Computed values

Task: estimate the HSE result for TiNbAu (P-3m1, No. 164).
Answer: theoretical band gap 0.00 eV

Q: What does HSE03 give for Sc₂InAlN₄ (R-3m, No. 166) (+2% uniaxial strain along [0001])?
A: The theoretical band gap is 2.35 eV.

Q: What does DD-r2SCANH give for MgCd2SSe2 (Cmc21)?
A: The theoretical band gap is 3.05 eV.

In the lab, TiO2 (phase not stated) shows a band gap of 3.2 eV (pure).
Q: What does r2SCAN+D3(BJ) give for ramsdellite titanium dioxide (Pnma, No. 62)?
A: The theoretical band gap is 2.95 eV.

Task: estimate the DD-RSH-CAM result for MgAgF₃ (R-3, No. 148).
Answer: theoretical band gap 7.58 eV

When ZnMoO4 (wolframite, P2/c) is measured, the band gap is 3.22 eV.
Task: estimate the r²SCAN result for ZnMoO₄ (zinc molybdate) (P2₁/c, No. 14).
Answer: theoretical band gap 4.62 eV

Task: estimate the r2SCAN+rVV10 result for In₂Ga₃AlN₆ (P3m1, No. 156).
Answer: theoretical band gap 1.03 eV

Q: What does evGW0@PBEsol give for CdZn₂Se₃ (Cc, No. 9)?
A: The theoretical band gap is 1.91 eV.

Q: What does mBJ give for AgZn₂AlS₄ (I-42m, No. 121)?
A: The theoretical band gap is 3.20 eV.

Q: What does OFR2 give for MgLaY (I4mm, No. 107) (+2.25% shear strain between [110] and [001])?
A: The theoretical band gap is 0.00 eV.

Q: What does HSE03 give for La₄Au₂Zn₅Ag (Fmm2, No. 42)?
A: The theoretical band gap is 0.00 eV.

Q: What does HSE12 give for Ca2CuS3 (Immm)?
A: The theoretical band gap is 0.00 eV.

Q: What does r²SCAN give for Ag₆In (C2/m, No. 12) (on the lattice of Ag6Al)?
A: The theoretical band gap is 0.00 eV.

Q: What does HSE give for Rb₂BaCd₂O₄ (C2/m, No. 12)?
A: The theoretical band gap is 2.67 eV.

Q: What does rSCAN give for HgYAuGa (F-43m, No. 216)?
A: The theoretical band gap is 0.00 eV.

Task: estimate the GW (G₀W₀@r2SCAN) result for Rb₄HCl₃ (Pm-3m, No. 221).
Answer: theoretical band gap 5.90 eV

Q: What does HSE give for Dy₂CuAu (Fm-3m, No. 225) (+1.5% shear strain between [110] and [001])?
A: The theoretical band gap is 0.00 eV.

Q: What does rVV10 give for LaH2I (P-3m1) (+3.6% shear strain between [11-20] and [0001])?
A: The theoretical band gap is 2.16 eV.

Q: What does r²SCAN give for Cs₂MoOBr₅ (I4mm, No. 107) (+3% biaxial strain in the (001) plane, other dimensions held)?
A: The theoretical band gap is 1.49 eV.

Task: estimate the r²SCAN result for Rh2AgCu3 (P4/mmm).
Answer: theoretical band gap 0.00 eV

Task: estimate the AM05 result for BAlIn₂N₃P (Amm2, No. 38).
Answer: theoretical band gap 0.24 eV

Q: What does WC give for MgCdSSe (P3m1) (at 6 GPa)?
A: The theoretical band gap is 1.84 eV.

Task: estimate the HSE12s result for MgSb₂ (I4₁22, No. 98).
Answer: theoretical band gap 1.39 eV

Task: estimate the rev-vdW-DF2 result for Ta₂InAl (I-4m2, No. 119).
Answer: theoretical band gap 0.00 eV

Task: estimate the evGW0@r2SCAN result for Cs₂LiIrCl₆ (P-3m1, No. 164).
Answer: theoretical band gap 5.12 eV

Q: What does DSH give for Ca₂CdZnSe₂S₂ (C2, No. 5)?
A: The theoretical band gap is 3.54 eV.

Q: What does HSE give for HfIrAuIn (F-43m, No. 216)?
A: The theoretical band gap is 0.00 eV.

In the lab, CoC2N2S2 (C2/m) shows a band gap of 3.2 eV (powder, diffuse reflectance).
Task: estimate the SCAN+rVV10 result for CoC₂N₂S₂ (C2/m, No. 12).
Answer: theoretical band gap 1.05 eV

Q: What does HISS give for CsCl3 (R-3m) (on the lattice of CsBr3)?
A: The theoretical band gap is 4.77 eV.

Task: estimate the LC-ωPBE result for CsRbPdF₄ (Pmmm, No. 47).
Answer: theoretical band gap 10.08 eV

Task: estimate the HSE result for Fe₃PbSn₂ (P6/mmm, No. 191) (remark: not the ground state).
Answer: theoretical band gap 0.00 eV

Q: What does GGA-PBEsol give for VHfTaO6 (P42nm)?
A: The theoretical band gap is 0.00 eV.